| Formula | Symmetry | Case | Functional | Remark | Result |
|---|---|---|---|---|---|
| Re₂MoB | Cmcm, #63 | (021)-oriented surface | r²SCAN | - | E_vac − E_F 4.71 eV |
| pyrochlore lanthanum hafnate | - | - | an estimate of Ce³⁺'s light (r²SCAN+U ΔSCF and a learned potential's force constants) | - | predicted Stokes shift ΔS of the Ce³⁺ activator 0.15 eV; estimated FWHM of each of the two Ce³⁺ emission bands at 300 K 154 meV |
| Mg31Zn8RuO40 | P4/m | - | r²SCAN | - | formation energy -2.62 eV/atom |
| Ga₅AgBa₄Se₁₂ | P-4, #81 | - | HISS | - | calculated E_g (HISS) 3.14 eV; calculated excess of the smallest direct bandgap over the fundamental bandgap at the HISS level 0.00 eV |
| KScMo12S26 | P-6 | - | r²SCAN | - | magnetic moment per atom 0.00 μB per atom |
| UCa₂N₃ | C2/m, #12 | - | r²SCAN | - | mean atomic volume 15.0 A^3/atom |
| Ti₇Ga₄O₁₆ | R-3m, #166 | (01-15)-oriented surface | r²SCAN | - | E_vac − E_F 4.37 eV |
| Pd₁₃Fe₃ | Amm2, #38 | - | r²SCAN | - | bulk modulus 182 GPa |
| Cs2SnF4 | Aea2 | no spin | r²SCAN | - | formation energy -2.73 eV/atom |
| AlPdF₅ | C2/c, #15 | - | r²SCAN | - | mean atomic volume 12.2 A^3/atom |
| V₂TiO₇ | Pa-3, #205 | - | r²SCAN | - | mean atomic volume 15.7 A^3/atom |
| Ag3SbTe4 | C2/m | (100) surface | r²SCAN+rVV10 | - | E_surf 0.46 J m-2 |
| Ta₃AgBa₄O₁₂ | Im-3m, #229 | - | r²SCAN | - | mean atomic volume 14.6 A^3/atom |
| Ni₇Zr₂ | C2/m, #12 | - | r²SCAN | - | bulk modulus 197 GPa |
| Ni2Pd4AgAu3 | C2/m | - | r²SCAN+rVV10 | - | mean atomic volume 14.9 A^3/atom |
| L12 Pt₃Ti | Pm-3m, #221 | (111)-oriented surface | r²SCAN | on (111), nearest to Pt | r2SCAN energy of H₂S fragments coadsorbed on neighboring sites -1.64 eV |